Simulation summary

compound; space group; system; functional; remark; result; experimental value
CuGaPCl; I2_12_12_1; +1% biaxial strain in the (100) plane; GGA-PBEsol; -; "unit-cell edge length a 5.461 Å; unit cell dimension b 5.681 Å; lattice constant c 10.46 Å; ρ_calc 4.086 g cm⁻³; average nearest-neighbour interatomic distance 2.295 Å; shortest Cu–neighbor distance in the first coordination shell 2.202 Å"; -
TlPbI3; Cmcm; +1.5% shear strain between [001] and [100]; GGA-PBE; without LO-TO splitting; highest Γ-point phonon frequency 97 cm⁻¹; -
InGa3N4; P-6m2; on the lattice of InAl3N4; GGA-PBE; -; "average nearest-neighbour interatomic distance 1.998 Å; average Ga-site bond length (first coordination sphere) 2.034 Å"; -
GeSi7; P3m1; -; r²SCAN; -; volume 20.4 A^3/atom; -
TaTi3Si3Ge; Pm; +1.2% shear strain between [100] and [010]; MS2; -; calculated band-gap energy 0.00 eV; -
zinc aluminate spinel; -; -; HSE06@PBE; -; calculated band-gap energy 5.99 eV; -
MgSn5O6; Pm; at 2.5 GPa; PBE+D3(BJ); -; volume 16.9 A^3/atom; -
AgIn; P3m1; -; GGA-PBE; -; "unit-cell edge length a 3.187 Å; lattice constant c 9.964 Å; ρ_calc 8.440 g cm⁻³; average nearest-neighbour interatomic distance 2.969 Å"; -
MgCdS2; P3m1; -; PBEsol+D3; -; volume 23.0 A^3/atom; -
Li4MoCrO8; Amm2; -1.6% uniaxial strain along [010]; GGA-PBE; -; calculated band-gap energy 2.63 eV; -
BiFeTe3; Pm-3m; -; GGA-PBE; -; volume 27.4 A^3/atom; -
TiSe2 (titanium diselenide); -; nanosheet, on the lattice of TiS2; GGA-PBE; -; calculated band-gap energy 0.00 eV; -
perovskite strontium stannate; Pnma; -; PBE+D3; -; volume 13.8 A^3/atom; volume = 13.07 Å³/atom (diffraction)
In4SbAs3; P-43m; +2% biaxial strain in the (001) plane; GFN1-xTB (tight binding); -; volume 29.9 A^3/atom; -
Fe14CoNi; Cmmm; +1% biaxial strain in the (001) plane; EAM (force field); -; volume 11.8 A^3/atom; -
BaAl2ZrO6; P4/mmm; -; GGA-PBEsol; -; "unit-cell edge length a 3.734 Å; lattice constant c 7.447 Å; ρ_calc 6.054 g cm⁻³; average nearest-neighbour interatomic distance 1.995 Å"; -
Cs2Sn2Br3I3; Cmmm; -0.5% uniaxial strain along [100]; GGA-PBEsol; -; "unit-cell edge length a 11.90 Å; unit cell dimension b 12.36 Å; lattice constant c 5.740 Å; ρ_calc 4.421 g cm⁻³; average nearest-neighbour interatomic distance 3.130 Å; shortest Cs–neighbor distance in the first coordination shell 3.833 Å"; -
Pb2ZrTiO6 (PZT 50/50); P4mm; -3% biaxial strain in the (100) plane, other dimensions held; HSEsol; -; calculated band-gap energy 3.36 eV; -
Fe3Nb4O12F2; R-3m; -; PBE+U; -; volume 13.4 A^3/atom; -
příbramite (copper antimony diselenide); Pnma; +1.5% biaxial strain in the (001) plane; MACE-MPA-0 (machine-learned potential); -; volume 24.8 A^3/atom; -
CuCoPtNi; Pmmm; +1.5% biaxial strain in the (100) plane, other dimensions held; DFT-LDA; -; "average nearest-neighbour interatomic distance 2.549 Å; shortest Ni–neighbor distance in the first coordination shell 2.549 Å; longest center-to-vertex distance in the Ni coordination polyhedron 2.586 Å"; -
InAlNAs; Pmm2; -; GGA-PBEsol; -; "ρ_calc 5.287 g cm⁻³; average nearest-neighbour interatomic distance 2.138 Å; unit-cell edge length a 3.429 Å; unit cell dimension b 3.920 Å; lattice constant c 5.391 Å; mean bond length between the N site and its 4 nearest neighbours 2.092 Å"; -
Cd2STe; Cm; -; GGA-PBEsol; -; "ρ_calc 6.622 g cm⁻³; average nearest-neighbour interatomic distance 2.696 Å; unit-cell edge length a 7.362 Å; unit cell dimension b 3.907 Å; lattice constant c 7.299 Å; ∠(a, c) of the conventional cell 113.3 °"; -
TaNbN2; Imm2; -; MACE-MPA-0 (machine-learned potential); -; K0 337 GPa; -